DFT results

Gd3N11Si6 [P4bm] | r2SCAN+U ΔSCF, scaled to measurement | estimated position of the lowest-energy 4f–5d absorption of trivalent cerium: 2.47 eV
Ba2Ca2H5RbS4Sr2 [I4/mmm] | r2SCAN+U ΔSCF, scaled to measurement (remark: in a strongly distorted host) | estimated position of the lowest-energy 4f–5d absorption of trivalent cerium: 2.75 eV
Ca2FN [I4_1/amd] | r2SCAN+U ΔSCF, scaled to measurement | estimated position of the lowest-energy 4f–5d absorption of trivalent cerium: 1.98 eV
BaH7LuSr [C2/c] | r2SCAN+U ΔSCF, scaled to measurement (remark: in a strongly distorted host) | estimated position of the lowest-energy 4f–5d absorption of trivalent cerium: 2.34 eV
BN2O4Rb2Y3 [R-3m] | PBEsol ΔSCF, scaled to measurement | estimated position of the lowest-energy 4f–5d absorption of trivalent cerium: 2.40 eV
Rb4Sr2ZrNbO7N [Pc] | r2SCAN+U ΔSCF, scaled to measurement | estimated position of the lowest-energy 4f–5d absorption of trivalent cerium: 2.22 eV
Fr2CaAt4 [I4/mmm] | PBEsol ΔSCF, scaled to measurement | estimated position of the lowest-energy 4f–5d absorption of trivalent cerium: 3.19 eV
BaCaH4 [P4/nmm] | r2SCAN+U ΔSCF, scaled to measurement | estimated position of the lowest-energy 4f–5d absorption of trivalent cerium: 1.72 eV